NiAu4 in I4/mmm; GGA-PBEsol; min. optical phonon freq. at Γ (imag. as negative) 59.81 1/cm
rhombohedral ordered In0.75Ga0.25N in #166, at a pressure of 7.5 GPa; HSE; cell volume per atom 11.3 Å³/atom
21H-CSi, under biaxial strain of -3% in the (0001) plane; GGA-PBEsol; cell volume per atom 9.8 Å³/atom; vs experiment: unstrained CSi (R3m): volume 10.35 Å³/atom (diffraction)
tetragonal AuPd2Pt in #123, +3% biaxial strain in (001), no Poisson relaxation; HSE; N(E) within ~0.2 eV of E_F 0.985 states/eV per atom; average Fermi velocity 3.638 10⁵ m/s; E(ε) − E(0) 31.11 meV per atom; mean in-plane stress σ_∥ (positive = tensile) 9.544 GPa
tetragonal Ag5AsSc in #123, under biaxial strain of +1% in the (001) plane; r²SCAN; lattice strain perpendicular to the (001) planes -1.472 %
KLiAgAs in R3m; MACE-MPA-0 (machine-learned potential); single-crystal elastic constant C44 5.57 GPa; VRH Poisson's ratio 0.258; v_L (polycrystal) 3.455 km s⁻¹; v_t (polycrystal) 1.974 km s⁻¹; θ_D from elastic constants 219.8 K
cubic MnNbO6Sr2 in #225, initial structure: I4/mmm; SOGGA (remark: doubtful); ΔE_f -2.72 eV per atom
WCo7 in Fm-3m, +2% biaxial strain in the (001) plane, other dimensions held; EAM (force field); E(ε) − E(0) 10.22 meV per atom; mean in-plane stress σ_∥ (positive = tensile) 6.638 GPa